Calculated properties

[HSE06+BSE] Lu2BiSbO6 in R3, +1% biaxial strain in the (0001) plane: refractive index at 589 nm with excitons = 2.357
[G0W0+BSE] cesium calcium bromide (CsCaBr3) in P4/mbm: refractive index at 589 nm with excitons = 1.786
[G0W0+BSE] SnKFI2 in P2_1/m, (001)-plane biaxial strain: +1.5%: refractive index at 589 nm with excitons = 2.377
[HSE06+BSE] quicklime (CaO), +1.8% [110]/[001] shear strain: refractive index at 589 nm with excitons = 2.056; vs experiment: unstrained CaO (cubic, Fm-3m): refractive index = 1.837 (293 K)
[HSE06+BSE] CaSnO3 in R-3, -2% biaxial strain in the (0001) plane: refractive index at 589 nm with excitons = 1.996
[HSE06+BSE] wurtzite ZnS in P63mc: refractive index at 589 nm with excitons = 2.602; vs experiment: ZnS (F-43m): refractive index = 2.37 (at 589 nm)
[HSE06+BSE] ordered Mg0.5Zn0.5S in I-42d: refractive index at 589 nm with excitons = 2.386
[HSE06+BSE] B2NP in I-42d, -3.6% biaxial strain in the (001) plane: refractive index at 589 nm with excitons = 2.759
[HSE06+BSE] HfNH in F-43m: refractive index at 589 nm with excitons = 3.256
[HSE06+BSE] HfSi2GeO8 in Cmm2: refractive index at 589 nm with excitons = 1.962
[HSE06+BSE] silver metaborate (AgBO2) in C2/c: refractive index at 589 nm with excitons = 1.988
[HSE06+BSE] alpha-lithium oxide: refractive index at 589 nm with excitons = 1.722; vs experiment: refractive index = 1.644 (antifluorite (C1), at 589 nm)